{"formula": "B2 K1 O6 Sb1", "sg": "R3̄, no. 148", "experiment": "B2 K1 O6 Sb1 (Cc): volume 12.15 Å³/atom (293 K, diffraction)", "xc": "optB88-vdW", "mean atomic volume [Å³ per atom]": 13}
{"formula": "Hg3 Te7 Zn4", "sg": "R3m, no. 160", "case": "R3m order with 29% unlike pairs", "xc": "Stillinger-Weber (force field)", "energy per atom referenced to the R3m-ordered phase with 43% unlike pairs [meV atom⁻¹]": -0.033}
{"formula": "Co1 W5", "sg": "Cmmm, no. 65", "case": "-2.25% uniaxial strain along [100], other dimensions held", "xc": "PBEsol", "density of states N(E) averaged over approximately EF ± 0.2 eV [states/eV per atom]": 0.847, "spin polarization P close to the Fermi level [%]": -31.14, "largest atomic spin magnetic moment [Bohr magnetons]": 1.189, "energy difference ΔE with respect to the unstrained lattice [meV atom⁻¹]": 11.60, "uniaxial stress (tension positive) [GPa]": -11.35}
{"formula": "Ir1 Ta1", "sg": "Pm3̄m, no. 221", "xc": "OFR2", "density of states N(E) averaged over approximately EF ± 0.2 eV [states/eV per atom]": 1.270, "⟨vF⟩ [10⁵ m/s]": 4.887}
{"formula": "Ni2Ru7", "sg": "Immm", "xc": "r²SCAN", "formation energy [eV/atom]": 0.1}
{"formula": "Al1 Ba1 In1 O4", "sg": "I4mm, no. 107", "xc": "vdW-DF-cx", "formation energy [eV/atom]": -2.6}
{"formula": "Al5 B2 N8 Y1", "sg": "P3m1, no. 156", "xc": "LDA", "theoretical min. direct gap [eV]": 2.024}
{"formula": "BaCaIr2O8", "sg": "C2", "xc": "PBEsol", "density of states N(E) averaged over approximately EF ± 0.4 eV [states/eV per atom]": 0.597, "spin polarization P close to the Fermi level [%]": 39.15, "largest atomic spin magnetic moment [Bohr magnetons]": 0.480}